Simulation summary

Sc7N (R-3m, rhombohedral) by r2SCAN meta-GGA -> V/N 21.4 Å³ per atom
Zn3O2S (Pmc21) by r2SCAN+rVV10 -> V/N 13.8 Å³ per atom
ScAlNb2Te6 (Imm2) by r2SCAN+rVV10 -> V/N 28.2 Å³ per atom
Ti3Fe3GaGe2 (P-62m) by r2SCAN meta-GGA -> V/N 14.1 Å³ per atom
Ba2SrGe2 (Pnma) by r2SCAN meta-GGA -> V/N 33.2 Å³ per atom
1T-NbTe2, spin-restricted by r2SCAN+rVV10 -> V/N 27.1 Å³ per atom; vs lab value: NbTe2 (C2/m): volume 26.20 Å³/atom (diffraction)
Li2Sc3P3S (P3m1, trigonal) by r2SCAN meta-GGA -> V/N 17.5 Å³ per atom
ScSi3 (Cmcm, orthorhombic) by r2SCAN meta-GGA -> V/N 19.0 Å³ per atom
RhZrTe4 (P2/m, monoclinic) by r2SCAN+rVV10 -> V/N 26.9 Å³ per atom
Si2Se3 (C2/m, monoclinic) by r2SCAN+rVV10 -> V/N 26.3 Å³ per atom
MnCo3Ga2 (Cmmm, orthorhombic) by r2SCAN meta-GGA -> V/N 11.8 Å³ per atom
Mn3GeB (Pm-3m, cubic) by r2SCAN meta-GGA -> V/N 13.8 Å³ per atom
YNbO3 (P-1) by r2SCAN meta-GGA -> V/N 12.8 Å³ per atom
MnFe2IrO6 (Ibca, orthorhombic) by HSE06 hybrid DFT -> V/N 10.5 Å³ per atom
PdCrSe3 (P-3, trigonal) by r2SCAN+rVV10 -> V/N 20.1 Å³ per atom
La2Si2O7 (C2/m, monoclinic) by r2SCAN meta-GGA -> V/N 13.2 Å³ per atom; vs lab value: La2Si2O7 (P-1): volume 13.17 Å³/atom (diffraction)
Rh2WO7 (P21, monoclinic) by r2SCAN+rVV10 -> V/N 10.9 Å³ per atom
CaRuO5 (P21/c, monoclinic) by r2SCAN meta-GGA -> V/N 14.4 Å³ per atom
Co3Zn3Ge4 (Im-3m, cubic) by r2SCAN meta-GGA -> V/N 14.4 Å³ per atom
Sr2SeO5 (Pnma, orthorhombic), spin-restricted by r2SCAN meta-GGA -> V/N 12.8 Å³ per atom
Nb3P4 (R-3m, rhombohedral) by r2SCAN+rVV10 -> V/N 16.6 Å³ per atom
SrTiNb2N5 (P21/m, monoclinic) by r2SCAN meta-GGA -> V/N 13.2 Å³ per atom
CoSn2Si2 (P1, triclinic) by r2SCAN meta-GGA -> V/N 21.9 Å³ per atom
LaNi2O3(NO2) (P-1, triclinic) by r2SCAN+U -> V/N 13.2 Å³ per atom
NiZnAsBr (Pmmn) by r2SCAN+rVV10 -> V/N 21.2 Å³ per atom
SrCaFeNbO6 (C2/c, monoclinic) by r2SCAN meta-GGA -> V/N 12.1 Å³ per atom
ZnAlN (R3m), no spin by r2SCAN meta-GGA -> V/N 12.4 Å³ per atom
Y3CuO5 (P21/m) by r2SCAN meta-GGA -> V/N 14.3 Å³ per atom
NiWSiO6 (P2) by r2SCAN+U -> V/N 11.8 Å³ per atom
AgGeAsO6 (P312, trigonal) by r2SCAN meta-GGA -> V/N 10.5 Å³ per atom
CuMoO3 (C2/c) by r2SCAN+U -> V/N 10.8 Å³ per atom
Ba3Zn3Bi4 (I-43d, cubic) by r2SCAN meta-GGA -> V/N 31.2 Å³ per atom